First-principles data

| crystal | space group | method | ΔHf [eV per atom] | measured |
|---|---|---|---|---|
| Cr4SiS8 | F-43m | r2SCAN | -0.93 | - |
| Na2TiN2 | I-42d | HSE06 | -0.75 | - |
| Na5ZnSiP | P-6m2, No. 187 | LAK | -0.20 | - |
| RbCo2In9 | P6/mmm, No. 191 | r2SCAN | -0.11 | - |
| Mn8Fe3Ni5 | Pm-3m, No. 221 | r2SCAN | -0.10 | - |
| K5AuO2I2 | Pbam, No. 55 | r2SCAN+rVV10 | -1.42 | - |
| Ba2Co3O7 | P-42_1m, No. 113 | r2SCAN+U | -1.78 | - |
| distorted antiperovskite Ca3AsN | - | r2SCANh | -1.30 | - |
| Co3Pt2O6(OH)4 | P-1 | r2SCAN | -0.99 | - |
| ScIBr | P2_1/m, No. 11 | r2SCAN+rVV10 | -1.54 | - |
| Na2MnTe2 | P3m1, No. 156 | r2SCAN | -0.86 | - |
| YCuO3 | R3m, No. 160 | r2SCAN | -2.18 | - |
| BaSiB2O6 | P2_1/c, No. 14 | r2SCAN | -2.96 | - |
| Rb2LiIrBr6 | P-3m1, No. 164 | HSEsol | -1.33 | - |
| RbTiTe2 | R3m, No. 160 | r2SCAN | -1.01 | - |
| EuB2O3F2 | P63cm | r2SCAN | -3.12 | - |
| Cu3Si2O7 | P-3m1, No. 164 | r2SCAN+D4 | -1.74 | - |
| Al2Se3 | Cc, No. 9 | r2SCAN | -1.01 | formation enthalpy -569 kJ/mol, or -1.18 eV/atom (298 K, thermochemical tables) |
| BeClF | I-4, No. 82 | r2SCAN0 | -2.62 | - |
| Na2Ge | P4/nmm, No. 129 | PBE | 0.13 | - |
| Cs2KGaF6 | Fm-3m | PBE | -2.81 | - |
| S2O3Cl4 | P-1, No. 2 | r2SCAN+D4 | -0.70 | - |
| LaRhNH | Pmmm, No. 47 | r2SCAN | -0.83 | - |
| ScCoSi2 | Pnma | PBE | -0.74 | - |
| Na6HgO3 | R-3m | r2SCAN | -1.19 | - |
| CsLu3O5 | Pnma, No. 62 | r2SCANh | -3.41 | - |
| Ca2H(BH4)3 | P1 | r2SCAN | -0.40 | - |
| Nb9C8S2 | R-3m, No. 166 | PBE | -0.63 | - |
| NaCl-type LiBr | - | r2SCAN0 | -1.81 | formation enthalpy -83.9 kcal/mol (NaCl type, 298 K) |
| Gd2Hf4O11 | C222, No. 21 | r2SCAN | -3.70 | - |
| Cu4TiS4 | I-42m, No. 121 | HSE06 | -0.76 | - |
| SrMnSb2 | Imm2 | r2SCAN+rVV10 | -0.76 | - |